First-principles data

| Crystal | Space group | System | lab value | Method | Average volume per atom [Å3/atom] |
|---|---|---|---|---|---|
| trigonal CsKRb2Te2 | P-3m1, #164 | - | - | PET-OMAD-S (machine-learned potential) | 41 |
| monoclinic Ca3Pb2SnTe6 | C2/m, #12 | - | - | r²SCAN-L | 33 |
| rock-salt cadmium(II) oxide | - | -1.2% biaxial strain in the (001) plane | unstrained CdO (Fm-3m): volume 12.95 Å³/atom (diffraction) | BLYP | 14 |
| monoclinic PZT 50/50 (Pb2ZrTiO6) | Cm, #8 | -3% biaxial strain in the (010) plane | - | GGA-PBEsol | 13 |
| monoclinic Pb5Se4Te | C2/m, #12 | -0.75% uniaxial strain along [001] | - | GFN1-xTB (tight binding) | 27 |
| tetragonal TaW3 | P4/mmm, #123 | - | - | EAM (force field) | 16 |
| VS2 | R3m | -2.4% uniaxial strain along [1-100] | - | HSE06+D3(BJ) | 16 |
| wurtzite MgTe | P63mc | - | volume 33.00 Å³/atom (diffraction) | r²SCAN | 34 |
| orthorhombic Ag2GeSe4Si | Fmm2, #42 | - | - | rMS-RPBEl | 26 |
| tetragonal Sn2ZnZr | P4/mmm, #123 | - | - | GGA-PBEsol | 21 |
| tetragonal Co6MoTa | P4/mmm, #123 | - | - | MACE-MPA-0 (machine-learned potential) | 12 |
| Sc3SbGa4O12 | P2 | - | - | r²SCAN | 12 |